formula  symmetry  case  theory  remark  result  experiment
La₃Pt₃InGaSn  Pm  (100) biaxial strain, ε = -1.5%  r2SCAN+SOC  -  mean density of states in a window of roughly ±0.2 eV centred on E_F 0.558 states/eV per atom  -
VIrCoGe  P4mm  -  WC  -  mean density of states in a window of roughly ±0.2 eV centred on E_F 1.328 states/eV per atom; average Fermi velocity 1.992 10⁵ m/s  -
CrB-type NiB  -  -  r2SCAN+rVV10  -  mean density of states in a window of roughly ±0.2 eV centred on E_F 0.269 states/eV per atom; average Fermi velocity 4.824 10⁵ m/s  -
FeCoAl₂  P4/mmm  -  PBEsol+SOC  -  mean density of states in a window of roughly ±0.2 eV centred on E_F 0.730 states/eV per atom; max. atomic spin moment m_s 0.604 μ_B; maximum absolute local orbital moment 0.034 μ_B  -
Ba₂PtAl  R3m  -  WC  -  mean density of states in a window of roughly ±0.2 eV centred on E_F 1.051 states/eV per atom; average Fermi velocity 2.923 10⁵ m/s  -
Sc₃Au₂Ga₄  C2/m  -  DFT-HSE06  -  mean density of states in a window of roughly ±0.2 eV centred on E_F 0.361 states/eV per atom  -
Mo₄Ir₂PtAg  Pmm2  -  DFT-PBEsol  -  mean density of states in a window of roughly ±0.2 eV centred on E_F 0.570 states/eV per atom  -
Cd4Cu3  I4/mmm  -  DFT-r2SCAN  -  mean density of states in a window of roughly ±0.2 eV centred on E_F 0.251 states/eV per atom  -
Hf₄InC₂Sb  P6̄m2  -  r2SCAN+rVV10  -  mean density of states in a window of roughly ±0.2 eV centred on E_F 0.322 states/eV per atom  -
Au2InSn  P4/mmm  on the lattice of Au2AgSn  vdW-DF-cx  -  mean density of states in a window of roughly ±0.2 eV centred on E_F 0.368 states/eV per atom  -
Co₂Al₃  I4/mmm  pressurized to 4.5 GPa  DFT-HSE06  -  mean density of states in a window of roughly ±0.2 eV centred on E_F 0.193 states/eV per atom; spin polarization ratio near the Fermi energy 39.62 %; max. atomic spin moment m_s 0.902 μ_B  -
W₂RuCo₅  Amm2  +3% uniaxial deformation along [010]  WC  -  mean density of states in a window of roughly ±0.2 eV centred on E_F 0.917 states/eV per atom  -
AuPd₅  C2/m  pressurized to 16 GPa  DFT-HSE06  -  mean density of states in a window of roughly ±0.2 eV centred on E_F 1.101 states/eV per atom  -
ScMnGe  P4/nmm  -  DFT-r2SCAN  -  mean density of states in a window of roughly ±0.2 eV centred on E_F 0.491 states/eV per atom; spin polarization ratio near the Fermi energy -52.45 %; Hill-averaged shear modulus G_H 68.28 GPa; aggregate Young's modulus Y (VRH) 164.3 GPa; max. atomic spin moment m_s 3.889 μ_B; energy difference ΔE with respect to the P6̄2m phase 9.49 meV/atom  -
ordered TiS₁.₅Te₀.₅  P3m1  pressurized to 4 GPa  LDA+SOC  -  mean density of states in a window of roughly ±0.2 eV centred on E_F 0.378 states/eV per atom  -
Co₇Pd  P6̄m2  (101̄0) biaxial strain, ε = +0.5%  DFT-PBEsol  -  mean density of states in a window of roughly ±0.2 eV centred on E_F 0.848 states/eV per atom; spin polarization ratio near the Fermi energy -62.58 %; max. atomic spin moment m_s 1.715 μ_B; energy relative to the unstrained structure 0.666 meV/atom; half-trace of the in-plane stress tensor (compression negative) 2.083 GPa  -
Fe₃Pd₅  P4/mmm  -  MS0  -  mean density of states in a window of roughly ±0.2 eV centred on E_F 0.579 states/eV per atom; spin polarization ratio near the Fermi energy -50.13 %; max. atomic spin moment m_s 3.221 μ_B  -
Cu3BiS4  P-43m  -  DFT-r2SCAN  -  mean density of states in a window of roughly ±0.2 eV centred on E_F 0.580 states/eV per atom  -
GeMoSe₃Te  Pm  keeping the SnMoSe₃Te lattice  SOGGA11  -  mean density of states in a window of roughly ±0.2 eV centred on E_F 0.407 states/eV per atom  -
alpha-USi₂  -  -  PBEsol+SOC  -  mean density of states in a window of roughly ±0.2 eV centred on E_F 1.994 states/eV per atom  -
CaAu₅Ga₂  Immm  keeping the CaAu₅Si₂ lattice  DFT-r2SCAN  -  mean density of states in a window of roughly ±0.2 eV centred on E_F 0.403 states/eV per atom  -
Ni₃Pt₄Cu  P4/mmm  -  DFT-HSE06  -  mean density of states in a window of roughly ±0.2 eV centred on E_F 0.337 states/eV per atom; spin polarization ratio near the Fermi energy -29.88 %; max. atomic spin moment m_s 1.340 μ_B  -
Ag7Cu  R-3m  -1% biaxial strain in the (0001) plane  N12  -  mean density of states in a window of roughly ±0.2 eV centred on E_F 0.265 states/eV per atom  -
Co₂NiSn  P4/mmm  -  DFT-r2SCAN  doubtful: it relaxed to a cell whose proportions differ from the given one's by over 8%  mean density of states in a window of roughly ±0.2 eV centred on E_F 0.825 states/eV per atom; average Fermi velocity 3.205 10⁵ m/s; spin polarization ratio near the Fermi energy -44.23 %; max. atomic spin moment m_s 1.718 μ_B  -
Hf5Zn4Al  P4/mmm  -  WC  -  mean density of states in a window of roughly ±0.2 eV centred on E_F 0.462 states/eV per atom  -
Co₂NiAl₅  R3̄m  pressurized to 3 GPa  DFT-r2SCAN  -  mean density of states in a window of roughly ±0.2 eV centred on E_F 0.629 states/eV per atom; spin polarization ratio near the Fermi energy -55.05 %; max. atomic spin moment m_s 1.606 μ_B  -
IrPtAg₂Al₄  P4mm  -1.5% uniaxial deformation along [100]  DFT-HSE06  -  mean density of states in a window of roughly ±0.2 eV centred on E_F 0.201 states/eV per atom; energy relative to the unstrained structure 1.806 meV/atom; uniaxial stress (tension positive) -2.775 GPa  -
Ti₂MoSeTe₅  Cm  -  rVV10  -  mean density of states in a window of roughly ±0.2 eV centred on E_F 0.952 states/eV per atom  -
Co₃PtCu₄  P2/m  (001) biaxial strain, ε = +1.6%  DFT-r2SCAN  -  mean density of states in a window of roughly ±0.2 eV centred on E_F 0.588 states/eV per atom; spin polarization ratio near the Fermi energy -54.51 %; max. atomic spin moment m_s 1.982 μ_B; energy relative to the unstrained structure 1.757 meV/atom; half-trace of the in-plane stress tensor (compression negative) 1.485 GPa  -
β-GeTe  -  pressurized to 2 GPa  DFT (LDA)  -  mean density of states in a window of roughly ±0.2 eV centred on E_F 0.045 states/eV per atom; Hill-averaged shear modulus G_H 51.05 GPa; aggregate Young's modulus Y (VRH) 122.6 GPa; C11 209.4 GPa; C12 -2.17 GPa; C44 29.85 GPa  GeTe (R3m) at ambient pressure: shear modulus 20 GPa (resonant ultrasound spectroscopy at room temperature); GeTe (rhombohedral, R3m) at ambient pressure: Young's modulus 58.5 GPa (ceramic, 300 K, derived from ultrasonic sound velocities)
AsSe₂  R3̄m  keeping the SbSe₂ lattice  HSE12s  -  mean density of states in a window of roughly ±0.2 eV centred on E_F 0.655 states/eV per atom  -
Co4Pt5Cu  P4/mmm  +3% biaxial strain in the (001) plane, other dimensions held  HISS  -  mean density of states in a window of roughly ±0.2 eV centred on E_F 0.329 states/eV per atom; spin polarization ratio near the Fermi energy -34.84 %; max. atomic spin moment m_s 2.516 μ_B  -